DFT results

According to PBEsol, In1 N2 Y1 (P4/mmm, #123) has a heat of formation of -0.8 eV per atom.
According to rVV10, Al1 Mo2 (I4/mmm, #139) (remark: doubtful: it includes the strain energy of another functional's geometry) has a heat of formation of -0.1 eV per atom.
At the PET-OMat-S (machine-learned potential) level, ordered Ta0.5Nb0.5Te4 (P422, #89) shows a heat of formation of -0.3 eV per atom.
According to MACE-MPA-0 (machine-learned potential), TiSiC2 (P3m1) (P3m1 order with 25% unlike pairs) has a heat of formation of -0.1 eV per atom.
According to PET-OMat-S (machine-learned potential), L12 YAl3 has a heat of formation of -0.4 eV per atom. In the lab, YAl3 (P63/mmc) shows a formation enthalpy of -186 kJ/mol (give or take 0.019, at 298 K, by high-temperature Calvet calorimetry).
According to MACE-MPA-0 (machine-learned potential), La1 Na1 O6 Sn2 (Pmm2, #25) has a heat of formation of -2.2 eV per atom.
According to PBE+D3(BJ), Ba1 F4 Pb1 (P4/nmm, #129) has a heat of formation of -3.1 eV per atom.
According to r2SCAN, Ru4Sn3Si (R3) has a heat of formation of -0.1 eV per atom.
At the PBE+U level, Li6 O7 V2 (C2/m, #12) shows a heat of formation of -2.4 eV per atom.
According to PET-OMat-S (machine-learned potential), TiTaNb2Ru8 (R3m) has a heat of formation of -0.1 eV per atom.
At the PBE level, Ni3ZnC (Pm-3m) shows a heat of formation of -0.1 eV per atom.
According to PBE, WMoSe2Te2 (P3m1) (remark: doubtful: it includes the strain energy of another functional's geometry) has a heat of formation of -0.3 eV per atom.
At the PBEsol level, LiGaSTe (Aem2) shows a heat of formation of -0.7 eV per atom.
According to LDA, ordered Ga1.5Al0.5BN3 (Amm2, #38) (remark: doubtful: it includes the strain energy of another functional's geometry) has a heat of formation of -0.8 eV per atom.
According to PET-OMat-S (machine-learned potential), fluorite-type PtIn2 has a heat of formation of -0.5 eV per atom.
According to PBE, ordered TaTiSi1.5Ge0.5 (Pm, #6) (remark: doubtful: it includes the strain energy of another functional's geometry) has a heat of formation of -0.3 eV per atom.
According to vdW-DF-C09, Cu3AsSe4 (I-42m) has a heat of formation of 0.0 eV per atom. In experiments on it, the formation enthalpy is -146.3 kJ/mol (powder, 298 K, EMF).
According to SevenNet-l3i5 (machine-learned potential), AgAl4 (P-6m2) has a heat of formation of 0.0 eV per atom.
At the revTPSS level, ordered Ta0.5Nb0.5N (P-6m2, #187) (remark: doubtful: it includes the strain energy of another functional's geometry) shows a heat of formation of -1.2 eV per atom.
At the PBE level, Li1 Zn1 (R-3m, #166) (remark: doubtful: it includes the strain energy of another functional's geometry) shows a heat of formation of -0.1 eV per atom.
At the SevenNet-0+D3(BJ) (machine-learned potential) level, ZnSnO2 (P4mm) shows a heat of formation of -1.2 eV per atom.
According to LDA, ordered AlP0.25As0.75 (Cc, #9) (remark: doubtful: it includes the strain energy of another functional's geometry) has a heat of formation of -0.5 eV per atom.
According to PET-OMat-S (machine-learned potential), Ag1 Ga1 (Pm-3m, #221) has a heat of formation of 0.1 eV per atom.
At the PBE level, PtNiSi2 (Pmn21) (remark: doubtful: it includes the strain energy of another functional's geometry) shows a heat of formation of -0.6 eV per atom.